{"formula": "Z-phase TaCrN", "xc": "r2SCAN", "density [g/cm³]": 12.30, "energy above competing phases [meV/atom]": 83, "cohesive energy [eV/atom]": 6.23, "states at Fermi level [per eV per atom]": 0.30}
{"formula": "ScRh3B", "sg": "Pm-3m", "xc": "r2SCAN", "density [g/cm³]": 8.83, "energy above competing phases [meV/atom]": -99, "states at Fermi level [per eV per atom]": 0.65}
{"formula": "LaYCu6S8", "sg": "Cm", "xc": "r2SCAN", "volume [Å³/atom]": 19}
{"formula": "CoF₃", "sg": "No. 136", "xc": "r2SCANh", "volume [Å³/atom]": 12, "measured": "CoF3 (R-3c): volume 12.09 Å³/atom (diffraction)"}
{"formula": "LuThPd", "sg": "Pnma", "xc": "r2SCAN", "volume [Å³/atom]": 26}
{"formula": "MoO₃", "sg": "No. 63", "case": "non-spin-polarized", "xc": "r2SCAN+rVV10", "bulk modulus [GPa]": 112}
{"formula": "MnLi₅N₂", "sg": "No. 191", "xc": "r2SCAN", "formation energy [eV/atom]": -0.5}
{"formula": "PbMnBa", "sg": "No. 129", "xc": "r2SCAN", "lead of parallel spins over the best other order [meV per magnetic atom]": -137}
{"formula": "CaCrTeO6", "sg": "C2", "xc": "r2SCAN+U+rVV10", "volume [Å³/atom]": 12}
{"formula": "NbS2I2", "sg": "C2/m", "xc": "HSEsol", "formation energy [eV/atom]": -0.8}
{"formula": "ordered Zr₀.₅Ti₀.₅N", "sg": "No. 166", "xc": "r2SCAN", "volume [Å³/atom]": 11}
{"formula": "orthorhombic PbCaO₃", "xc": "r2SCANh", "formation energy [eV/atom]": -1.9}
{"formula": "Tl2MnPt3S6", "sg": "P-3m1", "xc": "r2SCAN", "formation energy [eV/atom]": -0.6}
{"formula": "ScMgYO₄", "sg": "No. 36", "xc": "PBE", "net magnetic moment [μB/atom]": 0.0}
{"formula": "W₂Tl₂NaCsO₈", "sg": "No. 164", "xc": "HSE06", "computed band gap [eV]": 5.2}
{"formula": "NbTi₂O₃", "sg": "No. 123", "xc": "r2SCAN", "largest atomic moment [μB]": 0.08, "magnetisation [T]": 0.05, "size of the spin polarisation at Fermi level [%]": 9, "lead of parallel spins over the best other order [meV per magnetic atom]": 0.6}